First-principles data

Crystal  Space group  Case  experiment  Functional  Remark  Result
rock salt hafnium nitride  -  at 10 GPa  -  PBEsol  -  λe-ph 0.673; 300 K electron mean free path 6.812 nm
face-centered cubic silver  -  -  electron–phonon coupling constant 0.13 (recommended thermodynamic lambda)  r2SCAN  -  λe-ph 0.140; 300 K electron mean free path 49.47 nm
rock salt scandium antimonide  Fm3̄m, no. 225  -  -  r2SCAN  -  λe-ph 0.093; 300 K electron mean free path 31.14 nm
Ta-Zn compound TaZn₂  Fd3̄m, no. 227  -  -  r2SCAN  -  λe-ph 0.269; 300 K electron mean free path 8.128 nm
alpha′-Ag₃In  -  -  -  PBEsol  -  λe-ph 0.299; 300 K electron mean free path 18.68 nm
tr3-calcium disilicide  -  -1.2% uniaxial strain along [11-20]  -  PBEsol  doubtful: the k-mesh, or the interpolation on it, may be too coarse  λe-ph 0.159
W-Nb-Mo compound WNbMo₂  Fm3̄m, no. 225  on the lattice of TaNbMo2  -  PBEsol  doubtful  λe-ph 0.271
B2 YAu  Pm-3m  -  -  r2SCAN  -  λe-ph 0.569; 300 K electron mean free path 4.847 nm
Pt3Cu  Pm-3m  on the lattice of Au3Cu  -  r2SCAN  -  λe-ph 0.572; 300 K electron mean free path 6.450 nm
C15 LaIr₂  -  -  -  r2SCAN  doubtful  λe-ph 0.268
hcp K  P63/mmc  -  K (Im-3m): electron–phonon coupling constant 0.13 (empirical, from tunnelling, Tc and specific heat)  PBEsol  doubtful  λe-ph 0.126
fcc gold  -  -  electron–phonon coupling constant 0.13 (femtosecond pump-probe reflectivity)  r2SCAN  -  λe-ph 0.207; 300 K electron mean free path 30.57 nm
α-aluminum  -  +1% uniaxial strain along [110]  unstrained Al (Fm-3m): electron–phonon coupling constant 0.38 (by McMillan's formula)  r2SCAN  -  λe-ph 0.380; 300 K electron mean free path 26.70 nm
B2 MgAg  -  -  -  PBEsol  -  λe-ph 0.232; 300 K electron mean free path 25.42 nm
rock salt scandium monoselenide  Fm3̄m, no. 225  +1.5% uniaxial strain along [110]  -  PBEsol  doubtful  λe-ph 1.153; 300 K electron mean free path 1.949 nm
bcc molybdenum  -  +0.75% shear strain between [110] and [001]  unstrained Mo (Im-3m): electron–phonon coupling constant 0.41 (by McMillan's formula, inverted McMillan formula from Tc and the Debye temperature)  PBEsol  -  λe-ph 0.430; 300 K electron mean free path 12.67 nm
Cr3Si-type V₃Pt  -  -  -  r2SCAN  doubtful  λe-ph 1.827; 300 K electron mean free path 0.974 nm
rock salt tin monophosphide  Fm3̄m, no. 225  -  -  r2SCAN  -  λe-ph 0.558; 300 K electron mean free path 10.44 nm
AuGa2  Fm-3m  -  electron–phonon coupling constant 0.442 (fluorite, single crystal, by McMillan's formula, from measured Tc, assuming mu* = 0.1)  PBEsol  doubtful  λe-ph 0.520
Li  Fm-3m  +3.6% biaxial strain in the (110) plane, other dimensions held  unstrained Li (phase not stated): electron–phonon coupling constant 0.41 (empirical, from tunnelling, Tc and specific heat)  PBEsol  -  λe-ph 0.348; 300 K electron mean free path 11.67 nm
lutetium monosulfide  Fm3̄m, no. 225  on the lattice of ScS  -  r2SCAN  -  λe-ph 0.634; 300 K electron mean free path 5.657 nm
Hf2ZrCN2  P3m1  -  -  PBEsol  doubtful: the k-mesh, or the interpolation on it, may be too coarse  λe-ph 0.617
CsCl-type SiOs  -  -  -  PBEsol  -  λe-ph 0.168; 300 K electron mean free path 40.62 nm
fcc iridium  Fm3̄m, no. 225  -  electron–phonon coupling constant 0.34 (by McMillan's formula)  r2SCAN  -  λe-ph 0.430; 300 K electron mean free path 8.495 nm